First-principles data

1. orthorhombic Ru₃Ni (space group Pmmm), +1% biaxial strain in the (001) plane: GGA-PBE volume 13 Å³ per atom
2. tetragonal Ru₂Ge₃ (space group P4̄c2), +1.5% biaxial strain in the (001) plane: SevenNet-0 (machine-learned potential) volume 16 Å³ per atom [measured: unstrained Ru2Ge3 (P-4c2): volume 14.76 Å³/atom (diffraction)]
3. cubic tantalum monocarbide: GGA-PBE volume 11 Å³ per atom [measured: volume 11.04 Å³/atom (diffraction)]
4. CsCl-type TiRh: r2SCAN+rVV10 volume 15 Å³ per atom [measured: TiRh (P4/mmm): volume 14.95 Å³/atom (diffraction)]
5. cubic NiAg₃ (space group Pm3̄m): GGA-PBEsol volume 15 Å³ per atom
6. h-scandium mononitride, -2% uniaxial strain along [0001]: revPBE+D3(BJ)-ATM volume 13 Å³ per atom [measured: unstrained ScN (Fm-3m): volume 10.94 Å³/atom (diffraction)]
7. RbFeTlF6 (space group Imma): PBE+U volume 18 Å³ per atom
8. HfPtSi (space group Pnma), +2.4% biaxial strain in the (001) plane: PET-MAD-S 1.6 (machine-learned potential) volume 16 Å³ per atom [measured: unstrained HfPtSi (Pnma): volume 15.91 Å³/atom (diffraction)]
9. tetragonal SrSnO₂ (space group P4mm): SevenNet-l3i5+D3(BJ) (machine-learned potential) (remark: doubtful: it relaxed to a cell whose proportions differ from the given one's by over 8%) volume 16 Å³ per atom
10. monoclinic AlB₇N₈ (space group Cm), at 1 GPa: PET-OMAD-S+D3(BJ) (machine-learned potential) volume 9 Å³ per atom
11. monoclinic ZrPt₃Se₈ (space group C2/m), -1.5% uniaxial strain along [001]: PBE+D3(BJ) volume 21 Å³ per atom
12. orthorhombic WRuO₄ (space group Cmmm), -2.25% biaxial strain in the (100) plane: GGA-PBEsol volume 10 Å³ per atom
13. wurtzite gallium(III) arsenide (space group P6₃mc): revPBE volume 24 Å³ per atom [measured: GaAs (F-43m): volume 22.59 Å³/atom (diffraction)]
14. Nb2HfCN2 (space group I4/mmm): GGA-PBEsol volume 11 Å³ per atom
15. monoclinic HfPtS₂Se₂ (space group P2/m): PBE+D3(BJ) volume 21 Å³ per atom
16. trigonal Mg₃SeTe₂ (space group P3m1): GGA-PBEsol volume 31 Å³ per atom
17. monoclinic Na₂LiSb₃S₆ (space group P2/m): GGA-PBE volume 21 Å³ per atom
18. trigonal ZrTi₂N₃ (space group P3̄m1): GGA-PBE volume 10 Å³ per atom
19. cubic sodium disulfide (space group F4̄3m): GGA-PBEsol volume 31 Å³ per atom [measured: NaS (R-3m): volume 26.23 Å³/atom (diffraction)]
20. orthorhombic AlB₂N₃ (space group Imm2): GGA-PBE volume 7 Å³ per atom
21. tetragonal tantalum digermanide (space group I4/mmm), at 3 GPa: GGA-PBEsol volume 16 Å³ per atom [measured: TaGe2 (P6222) at ambient pressure: volume 15.79 Å³/atom (diffraction)]
22. monoclinic ordered Si₀.₅Ge₀.₅ (space group Cc): GGA-PBEsol volume 21 Å³ per atom
23. cubic SrMoO3 (space group Pm-3m), at 2 GPa: rev-vdW-DF2 volume 13 Å³ per atom
24. tetragonal ordered W₀.₅Mo₀.₅S₃ (space group P4/mmm), at 4 GPa: GGA-PBEsol volume 24 Å³ per atom